First-principles data

* MoWS6 [P4cc]: HSE06@PBE computed band-gap energy 1.48 eV
* Ag1 Co2 Li1 O4 [C2/m, No. 12], (010) surface plane, 4.3 Å thick film: PBEsol (remark: doubtful) computed band-gap energy 0.00 eV
* stishovite (SiO2), (100) surface plane, 8.4 Å thick film: HSEsol computed band-gap energy 6.61 eV [measured: bulk SiO2 (P42/mnm): optical gap 8.75 eV (single crystal, 290 K, optical absorption threshold)]
* Hf1 O2 [P4_2/nmc, No. 137]: optB88-vdW computed band-gap energy 4.78 eV [measured: Hf1 O2 (phase not stated): band gap 5.8 eV]
* Li1 S1 [P6_3/mmc, No. 194]: PBE0@PBE computed band-gap energy 2.80 eV
* CuPt-ordered InGaAs2 [R3m, No. 160], (11-20) surface plane, 4.2 Å thick film: PBEsol computed band-gap energy 1.51 eV [measured: Ga0.5In0.5As (alloy, F-43m): band gap 0.72 eV (polycrystal, 300 K, direct, n = 5e16 to 2.5e18 cm-3, photoconductivity)]
* zircon LuVO4, (110) surface plane, 9.9 Å thick film: HSE06 computed band-gap energy 4.21 eV [measured: bulk LuVO4 (I41/amd): band gap 3.76 eV (optical absorption)]
* Ni2P [P-62m]: LDA computed band-gap energy 0.00 eV [measured: band gap 0 eV (metallic, no gap)]
* S2 Se2 Sn1 Zr1 [Pm, No. 6]: HSE06 computed band-gap energy 0.49 eV
* B1 InN, (110) surface plane, 9.8 Å thick film: revPBE+D3(BJ) computed band-gap energy 0.00 eV [measured: bulk InN (P63mc): band gap 0.7 eV (photoluminescence)]
* Al2 N5 Sc3 [Immm, No. 71], (010) surface plane, 4.4 Å thick film: LDA computed band-gap energy 0.99 eV
* Nb2W2MoS10 [Cm]: rVV10 computed band-gap energy 0.00 eV
* AgPdMn2As2 [P-4m2], (001) surface, 6.5 Å film: PBEsol (remark: not the ground state) computed band-gap energy 0.00 eV
* C3 Ta2 V1 [I4/mmm, No. 139], (110) surface plane, 8.7 Å thick film: PBEsol computed band-gap energy 0.00 eV
* As3 Ga1 In2 [Cm, No. 8]: RPBE (remark: doubtful: so small a gap may close between the k-points) computed band-gap energy 0.09 eV
* SiGeAs2O [P21]: HSE06 computed band-gap energy 1.30 eV